DFT results

PET-OMATPES (a learned potential that was trained on r2SCAN), at its own relaxed structure and not DFT's gives antifluorite K2S a formation energy per atom of -1.31 eV per atom. Measurements on K2S (Fm-3m) find a formation enthalpy of -376 kJ/mol (298 K).
HSEsol gives LaIn3 [Pm-3m] a formation energy per atom of -0.61 eV per atom. As measured, LaIn3 (Pm-3m) has a formation enthalpy of -209 kJ/mol, or -0.542 eV/atom (AuCu3 type, 298 K, calorimetry).
PET-OMat (a learned potential that was trained on PBE), at its own relaxed structure and not DFT's gives ferruccite (NaBF4) [Cmcm] a formation energy per atom of -2.93 eV per atom. When it is measured, the formation enthalpy is -1843.5 kJ/mol (298 K).
GGA-PBEsol gives wolframite-type MgWO4 a formation energy per atom of -2.50 eV per atom. In the lab, MgWO4 (P2/c) shows a formation enthalpy of -366.3 kcal/mol (298 K).
vdW-DF2 gives perovskite MgNi3C a formation energy per atom of -0.08 eV per atom.
HSEsol gives B2 ScAl [Pm-3m] a formation energy per atom of -0.50 eV per atom.
vdW-DF3-opt2 gives orthorhombic CsBi3Se5 [Pnma] a formation energy per atom of -0.59 eV per atom.
HSE06+D3 gives cubic Laves phase HfZn2 a formation energy per atom of -0.28 eV per atom.
r²SCAN predicts that monoclinic WCl4 [C2/m] has a formation energy per atom of -1.05 eV per atom. In the lab, it shows a formation enthalpy of -443.1 kJ/mol, or -0.9185 eV/atom (298 K).
GGA-PBEsol predicts that tetragonal Sr2ZnSn2OS6 [P-421m] has a formation energy per atom of -1.24 eV per atom.
B3LYP predicts that orthorhombic CsSmCdSe3 [Cmcm] has a formation energy per atom of -1.60 eV per atom.
r2SCAN+rVV10 gives rhombohedral NaYbS2 [R-3m] a formation energy per atom of -1.93 eV per atom.
r2SCAN+rVV10 predicts that tetragonal YbPO4 [I41/amd] has a formation energy per atom of -3.15 eV per atom. Experimentally, YbPO4 (I41/amd) has a formation enthalpy of -1937 kJ/mol (powder, 298 K, oxide-melt drop solution calorimetry).
vdW-DF2 predicts that rhombohedral LaAlO3 [R-3c] has a formation energy per atom of -3.63 eV per atom. When it is measured, the formation enthalpy is -1801.6 kJ/mol (perovskite, 298 K).
r²SCAN gives monoclinic K2Mo3O10 [C2/c] a formation energy per atom of -2.21 eV per atom.
PBE+D3 predicts that ScOs2 [P63/mmc] has a formation energy per atom of -0.37 eV per atom.
SCAN predicts that monoclinic NaH3Se2O6 [P21/c] has a formation energy per atom of -1.11 eV per atom. As measured, it has a formation enthalpy of -1316.6 kJ/mol, or -1.1372 eV/atom (single crystal, 298.15 K, solution/reaction calorimetry).
MACE-MPA-0 (a learned potential that was trained on PBE), at its own relaxed structure and not DFT's gives half-Heusler MnIrSn a formation energy per atom of -0.09 eV per atom.
vdW-DF-cx predicts that tetragonal Ba2Cu3O4Cl2 [I4/mmm] has a formation energy per atom of -1.63 eV per atom.
GGA-PBE gives rock-salt KH a formation energy per atom of -0.20 eV per atom. Experimentally, it has a formation enthalpy of -57.9 kJ/mol (NaCl type, 298 K).
HSEsol gives Fe2P-type Pd2Ge a formation energy per atom of -0.72 eV per atom.
HSEsol gives CsCl-type TiFe a formation energy per atom of -0.13 eV per atom. In the lab, it shows a formation enthalpy of -45 kJ/mol (298 K, solution calorimetry in liquid Al).
PBE+D3 gives hexagonal BaV6O11 [P63/mmc] a formation energy per atom of -2.45 eV per atom.
PBE+D3 gives monoclinic Tl2Te3 [Cc] (remark: D3 may have made this false) a formation energy per atom of -0.17 eV per atom. Experimentally, Tl2Te3 (C2/c) has a formation enthalpy of -90.2 kJ/mol (at 298 K, by electromotive force measurements).